MgHgS2 (space group P6_3mc) by PBEsol → CBM effective mass 0.11 mₑ
Ti2SiGe (space group Pmmm) by PBEsol+SOC → computed electronic band gap 0.00 eV
Ti2SrBaO6 (space group Pmm2), m/n superlattice, m = 2, n = 2 by TPSS → computed electronic band gap 1.91 eV; vs expt.: Ti2SrBaO6 (alloy, Pm-3m): band gap 3.46 eV (film, optical absorption edge)
TaS2, sheet, two layers, parallel, S over S by rev-vdW-DF2 → workfunction 5.29 eV
HfZr3C2N2 (space group Cmmm), 1 + 1 superlattice by r²SCAN → average bond length from C to its 6 closest atoms 2.316 Å
Ni2SnBi (space group P-6m2), 1 + 1 superlattice by PBEsol → ΔHf -0.17 eV/atom
TiZrCl2F2 (space group P-6m2), m/n superlattice, m = 1, n = 1 by SCAN (remark: doubtful: it includes the strain energy of another functional's geometry) → ΔHf -2.09 eV/atom
AlInSbAs (space group R3m) by PBE (remark: doubtful: it includes the strain energy of another functional's geometry) → ΔHf -0.23 eV/atom
MgLi (space group P-6m2), m/n superlattice, m = 3, n = 3 by PBE → volume 21.5 Å³ per atom
BaSrCl4 (space group Pmmn), 2 + 2 superlattice by PBE → ρ_calc 3.248 g/cc, nearest-neighbor distance averaged over all atoms 3.065 Å, lattice parameter a 5.116 Å, cell parameter along the b axis 7.213 Å, unit-cell edge length c 10.16 Å, average bond length from Sr to its 8 closest atoms 3.074 Å
RbCsO2 (space group Pmmn), m/n superlattice, m = 1, n = 1 by PBEsol → volume 23.5 Å³ per atom
ReWSe4 (space group P-6m2) by LDA → density of states within about 0.4 eV of the Fermi energy 0.468 states/eV per atom
NiPdPtCo (space group Pmmm) by PET-OMat-S (machine-learned potential) → ΔHf -0.02 eV/atom
TaNbC2 (space group P321) by PBE → computed electronic band gap 0.00 eV
Ru2Co2Zn2SiGe (space group P-4m2), 1 + 1 superlattice by PBE → density of states within about 0.4 eV of the Fermi energy 0.451 states/eV per atom
YTaSiGe (space group Pc), 2 + 2 superlattice by PBEsol → volume 18.0 Å³ per atom
In2PSb (space group P-4m2) by PBEsol → elastic-constant Debye temperature TD 229.4 K
WSeS (space group P-6m2), 4 + 4 superlattice by revPBE → direction-averaged hole mass mh (harmonic mean) 0.786 mₑ
zinc-blende AlP (space group F-43m) by LDA → ΔHf -0.61 eV/atom; vs expt.: formation enthalpy -164.4 kJ/mol (cubic, 298 K)
InBr (space group Cmcm) by GW (G₀W₀@LDA) → computed electronic band gap 1.39 eV; vs expt.: band gap 2.13 eV (single crystal, 2 K, wavelength-modulated absorption)
rocksalt SrS (space group Fm-3m) by PBE → direction-averaged hole mass mh (harmonic mean) 0.535 mₑ
MgGeAs2 (space group I-42d) by PBE → CBM effective mass 0.06 mₑ
WS2, free-standing 2D crystal, 2L, parallel, top-layer S over bottom-layer W by r²SCAN (remark: doubtful) → electron affinity 3.96 eV
MoReW6 (space group P2/m), m/n superlattice, m = 1, n = 1 by r²SCAN → volume 15.7 Å³ per atom
In2IBr (space group Amm2), m/n superlattice, m = 1, n = 1 by PBEsol → CBM effective mass 0.22 mₑ
Bi2Te3, sheet, two layers, parallel, Te over a deeper Te by LDA → computed electronic band gap 0.47 eV
Sn4SSeTe2 (space group Pm) by rev-vdW-DF2 → ΔHf -0.39 eV/atom
fcc Cu by LDA (VWN) → density of states within about 0.4 eV of the Fermi energy 0.307 states/eV per atom
AlPtHf2 (space group Pmmm) by PBEsol → ΔHf -0.66 eV/atom
wurtzite AlAs (space group P63mc) by PBE → direction-averaged hole mass mh (harmonic mean) 0.274 mₑ
RuMo2TiN2 (space group Imm2) by r²SCAN → lattice parameter a 4.214 Å, cell parameter along the b axis 4.216 Å, unit-cell edge length c 7.955 Å, ρ_calc 8.668 g/cc, nearest-neighbor distance averaged over all atoms 2.076 Å, average bond length from N to its 6 closest atoms 2.105 Å
Cu3NiIr2Co2 (space group P2), m/n superlattice, m = 1, n = 1 by PBE → average bond length from Co to its 12 closest atoms 2.598 Å, average bond length from Ir to its 12 closest atoms 2.601 Å